Ba2MgH6 (P-3m1) was studied in HSE06 hybrid DFT, where its theoretical band gap equals 3.9 eV.
Within r2SCAN meta-GGA, γ′-Fe$_{3}$NPt is found to have a shear modulus of 75 GPa and a Young's modulus of 202 GPa.
anti-K2NiF4-type Ca$_{4}$OSb$_{2}$ was studied in r2SCAN+rVV10, where its volume equals 25 Å³ per atom. When it is measured, the volume is 25.53 Å³/atom (diffraction).
Within r2SCAN meta-GGA, BPd$_{3}$ (Pnma) is found to have a shear modulus of 56 GPa and a Young's modulus of 154 GPa.
GeNi$_{5}$P (P4/mmm) was studied in r2SCAN meta-GGA, where its shear modulus equals 80 GPa and its Young's modulus equals 213 GPa.
Fe$_{3}$MnTa$_{2}$ (P6$_{3}$/mmc) was studied in PBEsol+DMFT at 600 K with a fixed double counting, paramagnetic, where its paramagnet's gap by DMFT equals 0.0 eV, its mass enhancement by DMFT equals 1.77, its electronic heat capacity coefficient γ by DMFT, per formula unit equals 47.5 mJ/(mol K²), its largest instantaneous local moment along one axis by DMFT equals 2.23 μB and its paramagnet's largest lasting local moment along one axis by DMFT equals 0.78 μB.
Within r2SCAN meta-GGA, InSc (P4/mmm) is found to have a density of 5.96 g/cm³, an energy above competing phases of -62 meV/atom, a cohesive energy of 3.76 eV/atom and a states at Fermi level of 0.54 per eV per atom.
Within r2SCAN meta-GGA, anti-Ruddlesden–Popper As$_{2}$Ba$_{4}$O is found to have an energy of formation of -1.8 eV per atom.
Within r2SCAN with independent particles and HSE06's gap, where absorption reaches 1 per μm, zircon-type hafnium orthosilicate (gap: HSE06, wavelength: 266, thickness: 500) (remark: by direct transitions alone, 0.39 eV above the indirect gap) is found to have a photon energy at which absorption reaches 1 per μm of 7.63 eV.
AgBi5Nb4O18 (Cm) was studied in HSE06 with spin-orbit coupling, where its excess of the least direct gap over the band gap by HSE06 with spin-orbit coupling equals 0.23 eV and its narrowing of HSE06's band gap by spin-orbit coupling equals 0.23 eV.
Ba3Cr2MoO9 (P63/mmc) was studied in r2SCAN meta-GGA, where its volume equals 13 Å³ per atom.
Within r2SCAN meta-GGA, C15 HfZn$_{2}$ is found to have a density of 10.62 g/cm³, an energy above competing phases of -45 meV/atom, a cohesive energy of 3.39 eV/atom and a states at Fermi level of 0.45 per eV per atom.
O$_{5}$VY$_{2}$ (C2/c) was studied in r2SCAN+U, where its shear modulus equals 50 GPa and its Young's modulus equals 127 GPa.
Within r2SCAN meta-GGA, Tl2CoF4 (I4/mmm) is found to have a theoretical least direct gap of 1.80 eV.
Within r2SCAN meta-GGA, Bi$_{2}$O$_{5}$S (P1) is found to have a volume of 15 Å³ per atom.
O$_{6}$Si$_{2}$Zr (C2/c) (compare: mixture) was studied in RPBE against the same mixture relaxed again, where its energy in RPBE above the mixture of its competing phases equals 13 meV per atom.